Calculated properties

compound & symmetry & system & measured & method & remark & result \\
\hline
B3InP4 & I-42m & - & - & SCAN & - & calculated minimum direct band gap 0.835 eV \\
α-quartz O2Si & - & -1.2% biaxial strain in the (0001) plane & unstrained O2Si (quartz, P3121): thermal conductivity 7.69 W/(m K) (average over directions), thermal conductivity 13 W/(m K) (single crystal, along c, approximate value); unstrained O2Si (α-quartz, P3121): thermal conductivity 0.0621 W/(cm K) (single crystal, in the basal plane, 300 K) & PET-OMAD-S (machine-learned potential) & - & average κL at 300 K 6.892 W/(m·K); κph(300 K) perpendicular to the c axis 5.023 W/(m·K); κL along the c axis at 300 K 10.63 W/(m·K); isotopically pure lattice thermal conductivity κ_pure at 300 K, averaged over x, y and z 6.907 W/(m·K) \\
wurtzite OZn & - & at 2 GPa & OZn (wurtzite, P63mc) at ambient pressure: band gap 3.37 eV (bulk) & HSE06@PBE & - & calculated electronic band gap 2.6 eV \\
vacancy-ordered double perovskite Cs2SnCl6 & Fm-3m & -0.5% biaxial strain in the (001) plane & unstrained Cs2SnCl6 (Fm-3m): volume 30.77 Å³/atom (diffraction) & SevenNet-0 (machine-learned potential) & - & cell volume per atom 35 Å3/atom \\
AgIn2LiTe4 & I-4 & - & - & vdW-DF-C09 & - & CBM effective mass 0.10 mₑ \\
shandite (Ni3Pb2S2) & - & - & - & GGA-PBEsol & - & calculated electronic band gap 0.0 eV \\
B3 AlAs & - & +1.6% uniaxial strain along [001], other dimensions held & - & GGA-PBEsol & - & lowest q = 0 optical phonon frequency ν_opt (minus sign if imaginary) 346.4 cm-1 \\
K2PdCl4 & P4/mmm & - & formation enthalpy -1083.6 kJ/mol, or -1.6044 eV/atom (single crystal, 298 K) & r²SCAN & - & formation energy per atom -1.6 eV/atom \\
LaNi & Cmcm & - & - & PBEsol+SOC & - & electronic DOS in a window of about ±0.2 eV centered on the Fermi energy 0.828 states/eV per atom; mean Fermi speed 3.900 10⁵ m/s \\
AgTi & P4/nmm & on the lattice of TiCd & - & r²SCAN & doubtful & mean Fermi speed 2.634 10⁵ m/s \\
Ag2LiSi & Fm-3m & - & - & LDA & - & cell volume per atom 14 Å3/atom \\
GaN2Sc & P3m1 & at 15 GPa & - & GGA-PBEsol & - & lowest q = 0 optical phonon frequency ν_opt (minus sign if imaginary) 159.7 cm-1 \\
YIr2 & Fd-3m & on the lattice of YAl2 & - & GGA-PBEsol & - & mean nearest-neighbour (NN) spacing 2.919 Å; Ir-site bond length averaged over the 6 nearest neighbours 2.760 Å \\
hcp Li & P6_3/mmc & - & volume 21.34 Å³/atom (78 K, diffraction) & GGA-PBEsol & - & cell volume per atom 20 Å3/atom \\
fergusonite LaNbO4 & C2/c & - & - & GGA-PBEsol & - & formation energy per atom -3.3 eV/atom \\
GeSbZr & P4/nmm & on the lattice of TiGeSb & - & PBE+SOC & - & electronic DOS in a window of about ±0.2 eV centered on the Fermi energy 0.297 states/eV per atom \\
rutile-type IrO2 & - & at 12 GPa & - & GGA-PBEsol & - & bulk elastic modulus 357 GPa \\
auricupride (AuCu3) & - & - & volume 13.08 Å³/atom (diffraction) & GGA-PBEsol & - & cell volume per atom 13 Å3/atom \\
CSiVZr & P4/mmm & on the lattice of HfZrCSi & - & r²SCAN & - & electronic DOS in a window of about ±0.2 eV centered on the Fermi energy 0.620 states/eV per atom; mean Fermi speed 2.612 10⁵ m/s; spin polarization near the Fermi level 64.71 %; maximum local spin moment 0.925 Bohr magnetons \\
CoNiTa2 & Pmmm & - & - & r²SCAN & - & cell volume per atom 14 Å3/atom \\
CHfTa & P3m1 & - & - & GGA-PBEsol & - & crystal density 14.08 g cm⁻³; mean nearest-neighbour (NN) spacing 2.209 Å; lattice parameter a 3.153 Å; lattice constant c 5.089 Å; Ta-site bond length averaged over the 3 nearest neighbours 2.184 Å \\
LuNiSb & F-43m & on the lattice of TiNiSb & - & LDA & - & magnetization M 0.0 μ_B/atom \\
GeP3 & R-3m & - & - & LDA (VWN) & - & calculated electronic band gap 0.0 eV \\
Mg4AgPd3Sb4 & P-43m & - & - & PET-OMAD-S (machine-learned potential) & - & polycrystalline transverse sound velocity 2.027 km/s; ΘD (elastic) 245.7 K \\
Al3As2P & P3m1 & - & - & GGA-PBEsol & - & CBM effective mass 0.32 mₑ \\
fluorite O2Ti & - & - & O2Ti (phase not stated): band gap 3.0 eV (298 K) & r²SCAN & - & calculated electronic band gap 1.5 eV \\
B1 BrLi & - & at 5 GPa & BrLi (Fm-3m): highest zone-centre phonon 170 cm⁻¹ (film, far-infrared transmission) & GGA-PBEsol & without LO-TO splitting & maximum zone-center phonon frequency (no LO-TO splitting) 260 cm-1 \\
LiI & Fm-3m & - & optical gap 5.94 eV (lowest exciton peak) & TPSS & - & calculated electronic band gap 4.6 eV \\
B2Os & P6_3/mmc & - & - & GGA-PBE & without LO-TO splitting & maximum zone-center phonon frequency (no LO-TO splitting) 712 cm-1 \\
Sc2BAlN4 & R3m & - & - & PET-MAD-S 1.6 (machine-learned potential) & - & cell volume per atom 9 Å3/atom \\
WVGe2Si2 & P4/mmm & - & - & GGA-PBEsol & - & electronic DOS in a window of about ±0.2 eV centered on the Fermi energy 0.321 states/eV per atom; isotropic shear modulus μ (Hill approximation) 154.2 GPa; polycrystalline Young's modulus (Hill) 362.7 GPa; elastic constant C11 321.6 GPa; elastic constant C12 141.4 GPa; elastic constant C13 87.50 GPa \\
cubic F2Sr & Fm-3m & - & bulk modulus 70 GPa (cubic, 293 K, polycrystal average from single-crystal data) & optB88-vdW & - & bulk elastic modulus 73 GPa \\